First-principles data

compound  space group  system  method  remark  result  lab value
Ge2HfMgO5  P3m1, No. 156  -  rVV10  -  volume 15.3 Å³/atom  -
Al5As6In  Pmm2, No. 25  -  SevenNet-0 (machine-learned potential)  -  lowest optical phonon at the zone centre (negative if imaginary) 51.74 cm⁻¹  -
MoSeTe  P-6m2, No. 187  -1.5% biaxial strain in the (0001) plane  LDA  -  lowest optical phonon at the zone centre (negative if imaginary) 29.62 cm⁻¹  -
NbReS4  P-6m2, No. 187  at 6 GPa  rev-vdW-DF2  -  theoretical band gap 0.00 eV  NbReS4 (alloy, P-6m2): optical gap 1.03 eV (1 layer, FTIR absorption onset)
BaO6Pb2Sr  Fm-3m, No. 225  -  LDA  -  bulk modulus 131 GPa  -
HfNb2TiO8  Cmm2  -  PBEsol  -  longest distance from Nb to its first shell of neighbours 2.032 Å  -
B6Co19Lu5  P6/mmm, No. 191  -  PBE  -  formation energy -0.38 eV/atom  -
O5SbTa  I4mm, No. 107  -  MACE-MPA-0+D3(BJ) (machine-learned potential)  without LO-TO splitting  highest zone-center phonon 967 cm-1  -
S3Sn4Te  R-3m, No. 166  -  r²SCAN  -  volume 26.3 Å³/atom  -
GaAl2As3  Cm  Cm order with 39% unlike pairs  r²SCAN  -  formation energy -0.57 eV/atom  -
CuGaO2  P4mm, No. 99  -  r2SCAN+rVV10  -  volume 12.0 Å³/atom  CuGaO2 (R-3m): volume 11.32 Å³/atom (diffraction)
MoTa3  P2/m, No. 10  -  PBEsol  -  density of states within about 0.2 eV of the Fermi level 1.046 states/eV per atom  -
CaO6Zn5  P3m1, No. 156  -  PBEsol  -  hole mass (harmonic mean over directions) 0.776 m_e  -
cubic LaAlO3  Pm-3m  at 3 GPa  r2SCAN+D3(BJ)  -  volume 10.7 Å³/atom  LaAlO3 (Pm-3m) at ambient pressure: volume 11.11 Å³/atom (diffraction)
SnGe2O6  P1  P1 order with 67% unlike pairs  HSE06  doubtful: it includes the strain energy of another functional's geometry  energy relative to the C2 order with 67% unlike pairs 0.015 meV/atom  -
Ba3O9Pb2Zr  P-3m1, No. 164  on the lattice of Ba3ZrSn2O9  PBEsol  -  electron effective mass 0.26 m_e  -
PbS2Zn  R-3m, No. 166  -  PET-MAD-S 1.6 (machine-learned potential)  -  volume 21.0 Å³/atom  -
Mg2O6SiSn  R3, No. 146  -  PBE  -  shear modulus (Hill average) 88.50 GPa; Young's modulus (Hill average) 223.0 GPa; elastic constant C11 330.4 GPa; elastic constant C12 126.8 GPa; elastic constant C13 65.14 GPa  -
In3AlNSb3  Pmm2  -1% biaxial strain in the (001) plane  PET-OMat-S (machine-learned potential)  -  volume 28.5 Å³/atom  -
B20 CoGe  P2_13, No. 198  -  PBEsol  -  formation energy -0.30 eV/atom  -
BCFeSc  P4mm, No. 99  -  MACE-MPA-0 (machine-learned potential)  without LO-TO splitting  highest zone-center phonon 1049 cm-1  -
SSe3Ti2  P3m1, No. 156  on the lattice of Mo2SSe3  optB88-vdW  doubtful: the gap is so narrow that the bands may be crossed or inverted  theoretical smallest direct gap 0.288 eV  -
O3Sc2  C2/m, No. 12  -  PBE  -  lowest optical phonon at the zone centre (negative if imaginary) 99.23 cm⁻¹  -
B2 CoAl  Pm-3m  -0.5% biaxial strain in the (001) plane  PBE  without LO-TO splitting  highest zone-center phonon 331 cm-1  -
AlO6Pb2Ta  P4/mmm, No. 123  +1% biaxial strain in the (001) plane  PBE  doubtful  electron effective mass 0.44 m_e  -
MnS  P63/mmc  -  r²SCAN  -  largest spin moment on one atom 4.239 μB  MnS (α, Fm-3m): ordered moment 5 μB (for Mn, low temperature, neutron diffraction)
GeNiPdSi  Pm, No. 6  +1.6% uniaxial strain along [100]  MACE-MPA-0 (machine-learned potential)  -  volume 14.2 Å³/atom  -
PtPb4  P4/nbm  -0.75% biaxial strain in the (100) plane  SevenNet-0 (machine-learned potential)  -  volume 28.5 Å³/atom  unstrained PtPb4 (P4/nbm): volume 26.55 Å³/atom (diffraction)
Br3ClNa4  Pm-3m, No. 221  -  GLLB-SC  -  theoretical smallest direct gap 8.223 eV  -
GeSiSn2  Pmm2, No. 25  +2% biaxial strain in the (001) plane, other dimensions held  PBE  -  energy relative to the unstrained cell 7.697 meV/atom; mean in-plane stress, positive in tension 2.005 GPa  -
Al2Ga2NP3  P1, No. 1  -  PET-MAD-S 1.6 (machine-learned potential)  -  volume 17.5 Å³/atom  -
FeKSe2  C2/c, No. 15  +3% biaxial strain in the (001) plane  PBE  not the ground state  density of states within about 0.2 eV of the Fermi level 0.449 states/eV per atom; spin polarisation near the Fermi level 62.51 %; largest spin moment on one atom 2.479 μB; energy relative to the unstrained cell 4.084 meV/atom; mean in-plane stress, positive in tension 0.786 GPa  unstrained FeKSe2 (C2/c): ordered moment 3 μB (for Fe, moment perpendicular to chain)